DFT results

At the r²SCAN level, Sr₂Sc₂Bi₂S (I4/mmm) shows a lattice parameter a of 4.914 Å, a unit-cell edge length c of 17.09 Å, a density ρ of 5.755 g/cm³, a mean nearest-neighbour (NN) spacing of 2.822 Å and a minimum nearest-neighbour distance of 2.457 Å. According to WC, Ca_Mg (11-fold site) in BaMg₆Ag₄ (P-6m2) (1 in every 18 substituted) has a D(E) averaged from about 0.4 eV below to about 0.4 eV above E_F of 0.529 states/eV per atom. At the MS-PBEl level, the (100) surface of TiHf2NbO8 (Cmmm) (10.1 Å film) (remark: doubtful: it includes the strain energy of another functional's geometry) shows a surface energy γ of 1.0 J m-2. According to r2SCAN+D3(BJ), a 2D sheet of Nb₇S₁₂ (C2/m) (2-layer stack) has a WF of 6.1 eV. At the PBEsol level, Li₃SmBi₂ (P-3m1) shows a lattice parameter a of 4.681 Å, a unit-cell edge length c of 7.304 Å, a density ρ of 7.057 g/cm³, a mean nearest-neighbour (NN) spacing of 2.895 Å and a minimum nearest-neighbour distance of 2.796 Å. Experiment gives it a = 4.64 Å (single crystal, 200 K, single-crystal X-ray diffraction). According to rMS-RPBEl, I_Se in Y₈SiSe₃S₄ (R-3m) (1 in every 6 substituted) has a D(E) averaged from about 0.4 eV below to about 0.4 eV above E_F of 0.363 states/eV per atom. According to r²SCAN, Pt_Au (14-fold site) in BaAu₈Zn₄ (C2/m) (1 in every 16 substituted) has a lattice parameter a of 10.46 Å, a b-axis lattice constant of 9.389 Å, a unit-cell edge length c of 5.433 Å, a doped-site bond distance d_avg, averaged over the 14 nearest neighbours of 3.037 Å and a volumetric strain based on volume per atom of -0.549 %. At the LDA level, ordered AgZnAl₀.₇₅Ga₀.₂₅Te₃ (P1) (remark: doubtful: it includes the strain energy of another functional's geometry) shows an E_f of -0.2 eV per atom. According to HISS, SrYAl₄ (F-43m) has a D(E) averaged from about 0.4 eV below to about 0.4 eV above E_F of 0.419 states/eV per atom. According to r2SCAN+rVV10, a neutral Ge vacancy (site 2 of 7) in SiGe (P1) (28-atom cell) (remark: doubtful: a label or description may not fit the structure that was computed) has a calculated occupied-unoccupied gap of 0.000 eV. According to HSE06, the (110) surface of HfVAu4 (P4/mmm) (9.8 Å film) has a D(E) averaged from about 0.2 eV below to about 0.2 eV above E_F of 0.374 states/eV per atom, a spin polarisation in the vicinity of the Fermi level of -5.56 % and a maximum site-projected spin moment of 2.468 μ_B. At the r²SCAN level, the Ti₄C₂AsP(11-20) surface (P-6m2) (thickness t = 4.7 Å) shows a WF of 4.1 eV. At the r²SCAN level, the Cu₂FeAlO₄(11-20) surface (P-3m1) (thickness t = 7.0 Å) shows a maximum site-projected spin moment of 3.999 μ_B. According to r2SCAN+rVV10, the VNi₃(100) surface (Pmmn) (thickness t = 4.0 Å) has a surface energy γ of 2.8 J m-2. At the LDA level, Al substituting for In (12-fold site) in HfCoIn5 (P4/mmm) (1 in 20) (remark: doubtful: it includes the strain energy of another functional's geometry) shows an energy of substitution of -0.2 eV. According to LDA, InSbCl₆ (P312) has a calculated maximum bandgap in the neighbourhood of the Fermi energy of 2.598 eV and a calculated occupied-unoccupied gap of 2.598 eV. At the PBEsol level, Ti₂TaCo₃ (P4/mmm) (remark: without LO-TO splitting) shows a maximum zone-center phonon frequency (no LO-TO splitting) of 293 1/cm. According to N12-SX, YHSe₂ (P2₁/m) has a calculated band gap of 2.7 eV. At the PBEsol+DMFT level, the Sc₂Fe₃Cu(10-10) surface (P6₃/mmc) (thickness t = 4.2 Å) shows a calculated band gap of 0.0 eV. At the DSH level, neutral Oᵢ in RaHfS₃ (Amm2) (30-atom supercell) shows a calculated maximum bandgap in the neighbourhood of the Fermi energy of 1.767 eV and a calculated occupied-unoccupied gap of 1.767 eV. At the HSE06 level, germylrubidium (P2₁/m) shows a density ρ of 2.748 g/cm³, a mean nearest-neighbour (NN) spacing of 1.891 Å, a lattice parameter a of 5.005 Å, a b-axis lattice constant of 5.659 Å, a unit-cell edge length c of 7.301 Å and a β (conventional cell) of 109.7 deg. At the HSEsol level, the LaGa₃(001) surface (C2/m) (thickness t = 6.9 Å) shows a D(E) averaged from about 0.2 eV below to about 0.2 eV above E_F of 0.552 states/eV per atom. At the PET-OMat-S (machine-learned potential) level, the (010) surface of Au3Ge2 (P-1) (15.8 Å film) shows a surface energy γ of 0.4 J m-2. At the PBEsol level, a neutral Nb vacancy (14-fold site) in NbCo2Sn (Pmma) (32-atom cell) shows a D(E) averaged from about 0.4 eV below to about 0.4 eV above E_F of 0.738 states/eV per atom, a spin polarisation in the vicinity of the Fermi level of -18.29 %, a net spin magnetization integrated over the cell of 11.77 μ_B and a maximum site-projected spin moment of 1.009 μ_B.